Task: estimate the r2SCAN+rVV10 result for orthorhombic YAlO3.
Answer: bulk modulus 213 GPa
Experiment gives it a bulk modulus of 192 GPa (isothermal equation of state from diffraction to 8.8 GPa).

Task: estimate the MS2 result for orthorhombic Bi2I4O13 (space group P2_12_12_1).
Answer: volume 15.8 Å³ per atom
As measured, it has a volume of 15.62 Å³/atom (163 K, diffraction).

Q: What does r2SCANh give for orthorhombic TbScO3 (space group Pnma)?
A: The volume is 12.2 Å³ per atom.
As measured, TbScO3 (Pnma) has a volume of 12.39 Å³/atom (diffraction).

Q: What does BEEF-vdW give for monoclinic GaTe (space group C2/m) (remark: without LO-TO splitting)?
A: The highest zone-center phonon frequency is 262 cm⁻¹.
When it is measured, the highest zone-centre phonon is 283 cm⁻¹ (monoclinic layered, single crystal, 300 K, micro-Raman).

Q: What does PBE+D3 give for trigonal Ni31Si12 (space group P321)?
A: The spin moment of Ni is 0.00 μB.

Task: estimate the HSEsol result for rhombohedral KBiSe2 (space group R-3m).
Answer: computed band gap 1.67 eV
In the lab, it shows a band gap of 1.09 eV (powder, diffuse reflectance).

Task: estimate the r2SCAN meta-GGA result for B2 LaMg (space group Pm-3m).
Answer: cohesive energy 2.95 eV per atom

Q: What does AM05 give for Nb2CAs MAX phase?
A: The isotropic shear modulus is 129 GPa, the isotropic Young's modulus is 324 GPa, the isotropic Poisson's ratio is 0.259, the elastic constant C11 is 355 GPa, the elastic constant C12 is 116 GPa and the elastic constant C13 is 183 GPa.

Q: What does revPBE+D3 give for rock-salt CsH?
A: The bulk modulus is 9 GPa.
In the lab, CsH (Fm-3m) shows a bulk modulus of 8 GPa (NaCl structure).

Task: estimate the r2SCAN meta-GGA result for Bi2O2Se (space group I4/mmm).
Answer: electronic permittivity 11.0
Measurements on Bi2O2Se (I4/mmm) find an electronic permittivity of 13.3 (single crystal, in the basal plane, infrared reflectivity fit).

Q: What does r2SCANh give for rock-salt AgBr (space group Fm-3m)?
A: The volume is 24.3 Å³ per atom.
As measured, it has a volume of 24.07 Å³/atom (diffraction).

Q: What does SCAN give for zinc-blende CdSe (space group F-43m)?
A: The lattice constant a is 6.114 Å.
In the lab, it shows a = 6.05 Å (sphalerite, 298 K).